Simulation summary

Zn2SO (Cm), shear strain of +4.5% between the [001] and [100] directions | WC | hole effective mass mh* harmonically averaged over directions: 0.452 mₑ
HgCdZn2Te4 (P-42m) | Stillinger-Weber (force field) | Hill shear modulus: 18.30 GPa | isotropic Young's modulus in the Voigt–Reuss–Hill (VRH) scheme: 48.64 GPa | elastic stiffness c11: 67.95 GPa | elastic stiffness c12: 40.70 GPa | elastic stiffness c13: 36.32 GPa | elastic stiffness c33: 64.99 GPa
CaSn2ZnO4 (P4mm), at 2 GPa | LDA | computed smallest direct gap: 1.685 eV
ZnCo (P-6m2), (0001) plane strained biaxially by +1.5% | PBE | mean density of states in a window of roughly ±0.2 eV centred on EF: 1.151 states/eV per atom | avg. Fermi velocity vF: 2.537 10⁵ m/s | DOS spin polarization near EF: -68.09 % | largest local spin magnetic moment μ_spin: 1.436 μ_B | E_strained − E_unstrained: 4.730 meV per atom | mean biaxial stress (tension positive): 3.900 GPa
Hf2PbBaO6 (P4/mmm), at a pressure of 5 GPa | PBE | CBM effective mass: 0.84 mₑ
IrSi2 (Fm-3m), +1.2% axial strain in the [001] direction | r2SCAN (remark: without LO-TO splitting) | ω_max(Γ): 315 cm-1
HfSnN2 (Ima2) | PBE | CBM effective mass: 0.44 mₑ
KTO (Pm-3m), (001) plane strained biaxially by -2% | rSCAN | volume: 12 Å³/atom [experiment: unstrained KTaO3 (Pm-3m): volume 12.69 Å³/atom (298 K, diffraction)]